Calculated properties

With r²SCAN+U, we obtain for monoclinic NiPdGaF6 (space group C2/c) (remark: without LO-TO splitting) a highest optical phonon frequency at Γ of 538 cm^-1.
When GdFe3(BO3)4 (R32) is measured, the highest zone-centre phonon is 1280 cm⁻¹ (295 K, polarized Raman scattering). With r²SCAN+U, we obtain for huntite-type GdFe3(BO3)4 (remark: without LO-TO splitting) a highest optical phonon frequency at Γ of 1295 cm^-1.
With r²SCAN, we obtain for Mg2O(SO4) (space group C2/m) (remark: without LO-TO splitting) a highest optical phonon frequency at Γ of 1230 cm^-1.
Calculations on Heusler Pd2HfAl with r²SCAN (remark: without LO-TO splitting) yield a highest optical phonon frequency at Γ of 238 cm^-1.
With r²SCAN, we obtain for orthorhombic CuSi2P3 (space group Imm2) (remark: without LO-TO splitting) a highest optical phonon frequency at Γ of 528 cm^-1.
With r²SCAN, we obtain for cubic CsXeF7 (space group P2_13) (remark: without LO-TO splitting) a highest optical phonon frequency at Γ of 547 cm^-1.
With r²SCAN, we obtain for monoclinic Na2ZnB6O11 (space group C2/c) (remark: without LO-TO splitting) a highest optical phonon frequency at Γ of 1523 cm^-1.
Calculations on CaB3O3(OH)5·H2O (space group P-1) with r²SCAN+rVV10 (remark: without LO-TO splitting) yield a highest optical phonon frequency at Γ of 3748 cm^-1.
With r²SCAN, we obtain for gamma-Ca2SiO4 (space group Pnma) (remark: without LO-TO splitting) a highest optical phonon frequency at Γ of 935 cm^-1.
With r²SCAN, we obtain for monoclinic Ca2PtAlO6 (space group P2_1/c) (remark: without LO-TO splitting) a highest optical phonon frequency at Γ of 746 cm^-1.
Calculations on monoclinic Ni(NO3)2·2H2O (space group P2_1/c) with r²SCAN+U+rVV10 (remark: without LO-TO splitting) yield a highest optical phonon frequency at Γ of 3670 cm^-1.
Calculations on monoclinic FeZrCl6 (space group C2/c) with r²SCAN+U+rVV10 (remark: has imaginary modes; without LO-TO splitting) yield a highest optical phonon frequency at Γ of 357 cm^-1.